Li2SnSe3 (Cc): theory against experiment

### Volume
| source | value | notes |
|---|---|---|
| DFT-PBE | 26.38 Å³/atom | calculated |
| DFT-r2SCAN | 25.75 Å³/atom | calculated |
| r2SCAN+rVV10 | 25.24 Å³/atom | calculated |
| optB86b-vdW | 25.58 Å³/atom | calculated |
| DFT-HSE06 | 25.76 Å³/atom | calculated |
| r2SCANh | 25.63 Å³/atom | calculated |
| HSE06+D3 | 23.89 Å³/atom | calculated |
| experiment | 25.08 Å³/atom | 173 K, diffraction |